DFT results

| Crystal | Space group | Case | measured | Theory | Remark | Result |
|---|---|---|---|---|---|---|
| HfO3Sn | No. 160 | - | - | DFT-PBEsol | - | mean electronic relative permittivity 5.823; long-wavelength refractive index (mean over directions) 2.413; birefringence (extraordinary less ordinary index) -0.086 |
| Br2Se2Zr | No. 12 | - | - | MACE-MPA-0+D3(BJ) (machine-learned potential) | - | lowest optical phonon at the zone centre (negative if imaginary) 56.50 cm⁻¹ |
| GaS (gallium(II) sulfide) | No. 166 | - | GaS (3-layer polytype, R-3m): band gap = 2.55 eV (film, room-temperature photoluminescence) | mTASK | - | theoretical smallest direct gap 3.160 eV |
| cubic barium zirconate | No. 221 | +2% uniaxial strain along [001] | unstrained BaZrO3 (Pm-3m): static permittivity = 39 | DFT-PBEsol | - | static dielectric constant 158.6 |
| GaHKP | No. 156 | - | - | TASK | doubtful | hole mass (harmonic mean over directions) 0.299 m_e |
| CRuVW | No. 187 | - | - | DFT (r2SCAN) | - | density of states within about 0.2 eV of the Fermi level 0.586 states/eV per atom |
| CdHg3S2Se2 | No. 35 | - | - | B1WC | - | volume 26.7 Å³ per atom |
| N5Nb2TaV2 | No. 156 | - | - | DFT-PBEsol | - | bulk modulus 343 GPa |